Calculated properties

| compound | space group | system | measured | theory | remark | result |
|---|---|---|---|---|---|---|
| rhombohedral Al2SrB2O7 | R32, #155 | constrained to the BaAl2B2O7 lattice | - | GGA-PBEsol | - | me* 0.53 m₀ |
| Sn2CGe | P-4m2 | at 2 GPa | - | r²SCAN | - | lowest optical phonon frequency at Γ (imaginary shown as negative) 75.50 cm^-1 |
| rhombohedral AlB3N4 | R3m, #160 | P = 4.5 GPa | - | PBE+D3(BJ) | - | mean electronic dielectric constant ε∞ 4.807 |
| MgZn2-type Ru2Zr | - | - | - | SCAN | - | DOS within ~0.4 eV of EF 0.934 states/eV per atom |
| cubic GeSiO4 | F-43m, #216 | - | - | B3LYP | - | calculated lowest direct bandgap 6.511 eV |
| Ba2CdHgTe4 | Pmn21 | - | - | HSE06@PBE | - | calculated E_gap 1.6 eV |
| orthorhombic ZrPbO3 | Amm2, #38 | - | a = 4.134, b = 5.89, c = 5.897 Å (diffraction, on the paper's own axes); ZrPbO3 (Pbam): density = 8.3 g/cm³ | GGA-PBEsol | - | lattice parameter a 4.118 Å; lattice constant b 5.864 Å; c 5.995 Å; volumetric mass density 7.947 g/cm³; ⟨dNN⟩ 2.097 Å |
| orthorhombic Ir2Ru | Amm2, #38 | - | - | DFT-LDA | - | calculated E_gap 0.0 eV |
| tetragonal LuAuCs2I6 | P4/mmm, #123 | - | - | r²SCAN | doubtful: the k-mesh, or the interpolation on it, may be too coarse | DOS within ~0.2 eV of EF 0.065 states/eV per atom |
| tetragonal MnTiBa2O6 | P4/mmm, #123 | - | - | RPBE | not the ground state | ΔEf -2.6 eV/atom |
| 4H-ZnS | - | +1.5% biaxial strain parallel to (0001), zero out-of-plane strain | - | Stillinger-Weber (force field) | - | E_strained − E_unstrained 4.312 meV/atom; average in-plane stress (σxx + σyy)/2 (tensile > 0) 2.249 GPa |
| orthorhombic SiGe | Pmma, #51 | -1% (010) biaxial strain | - | GFN1-xTB (tight binding) | - | lowest optical phonon frequency at Γ (imaginary shown as negative) 78.88 cm^-1 |
| rock-salt TiN | Fm-3m, #225 | - | volume = 9.49 Å³/atom (diffraction) | SevenNet-0 (machine-learned potential) | - | V/N 10 A^3/atom |
| SrHfO3 | Pm-3m | at 20 GPa | - | GGA-PBEsol | - | lowest optical phonon frequency at Γ (imaginary shown as negative) 32.16 cm^-1; mean electronic dielectric constant ε∞ 4.445; static refractive index n(0) averaged over directions 2.108; optical birefringence (extraordinary minus ordinary) 0.000 |
| Ti2C | Fd-3m | +0.5% biaxial strain in the (001) plane | - | DFT-LDA | - | DOS within ~0.4 eV of EF 0.529 states/eV per atom |
| orthorhombic FeRu | Cmmm, #65 | P = 16 GPa | - | GGA-PBE | - | lattice parameter a 2.793 Å; lattice constant b 4.270 Å; c 4.147 Å; volumetric mass density 10.54 g/cm³; ⟨dNN⟩ 2.500 Å; shortest center-to-vertex distance in the Fe coordination polyhedron 2.500 Å |
| trigonal AlGa3P4 | P3m1, #156 | uniaxial [0001] strain of +2%, laterally clamped | - | WC | - | me* 0.28 m₀ |
| tetragonal Be2Li2GeS | P4mm, #99 | - | - | HSE06@PBE | - | calculated E_gap 1.0 eV |
| trigonal CdMgSSe | P3m1, #156 | -2.4% biaxial strain parallel to (10-10), zero out-of-plane strain | - | GGA-PBE | - | static dielectric constant 8 |
| monoclinic TiZrHf2Si4 | Pm, #6 | +0.8% (010) biaxial strain | - | GGA-PBE | - | DOS within ~0.2 eV of EF 0.277 states/eV per atom; E_strained − E_unstrained 1.814 meV/atom; average in-plane stress (σxx + σyy)/2 (tensile > 0) 2.100 GPa |
| orthorhombic Ti3SrBa2O9 | Amm2, #38 | - | - | PBE+rVV10L | - | calculated E_gap 2.1 eV |
| hexagonal AuK5As2 | P6_3/mmc, #194 | - | volume = 34.15 Å³/atom (diffraction) | GGA-PBEsol | - | V/N 34 A^3/atom |
| hexagonal ReMo3S8 | P-6m2, #187 | - | - | GFN1-xTB (tight binding) | doubtful: it relaxed to a cell whose proportions differ from the given one's by over 8% | lowest optical phonon frequency at Γ (imaginary shown as negative) 11.38 cm^-1 |
| orthorhombic Hf2Si2CGe3 | Amm2, #38 | - | - | GGA-PBE | - | calculated E_gap 0.0 eV |